Computed values

crystal & space group & case & functional & remark & result & experiment \\
\hline
monoclinic GaTe & - & on the r2SCAN+rVV10 structure & QSGW & - & calculated band gap 2.2 eV & band gap = 1.65 eV (micro-photoluminescence) \\
Pb$_{5}$S$_{2}$I$_{6}$ & C2/m, no. 12 & - & HSEsol & - & volume 35 Å³ per atom & volume = 35.26 Å³/atom (diffraction) \\
Cr3Si-type V$_{3}$Ge & - & - & BLYP & - & spin moment of V 0.00 μB & - \\
1T-ZrSe2 & P-3m1 & - & r2SCAN+D4 & - & formation energy -1.6 eV per atom & - \\
Nb2SnC MAX phase & P63/mmc & - & BLYP & - & bulk modulus 136 GPa & bulk modulus = 180 GPa (211 MAX phase, hexagonal, powder, 300 K, high-pressure synchrotron XRD in DAC) \\
LaCuOTe & P4/nmm, no. 129 & - & DFT-PBE & - & lattice constant a 4.189 Å; lattice constant c 9.431 Å & a = 4.181, c = 9.342 Å (Rietveld refinement of powder diffraction) \\
AlB2-type MgB$_{2}$ & - & - & MS2 & - & formation energy -0.2 eV per atom & formation enthalpy = -55.66 kJ/mol (calorimetry) \\
TmFeO3 & Pnma & - & r2SCAN+rVV10 & in its own antiferromagnetic order; 4f moments left out & net magnetic moment 0.0 μB per atom & - \\
TlTiO(PO4) & Pna21 & - & DFT-r2SCAN & of the electrons alone, at long wavelengths & refractive index 2.05; birefringence 0.0782 & - \\
LaNiO2 & P4/mmm & - & RPBE & - & isotropic shear modulus 56.0 GPa; isotropic Young's modulus 147 GPa; isotropic Poisson's ratio 0.316; elastic constant C11 259 GPa; elastic constant C12 120 GPa; elastic constant C13 58.3 GPa & - \\
Pr$_{3}$Ga$_{3}$Ge$_{2}$O$_{10}$S$_{3}$ & P-62c, no. 190 & on the r2SCAN structure & G₀W₀@HSE06 & 4f levels left out & calculated band gap 5.6 eV & - \\
Pb$_{4}$Ga$_{4}$GeS$_{12}$ & P-42$_{1}$c, no. 114 & - & PBE0 & - & lattice constant a 12.835 Å; lattice constant c 6.254 Å & a = 12.673, c = 6.128 Å (tetragonal) \\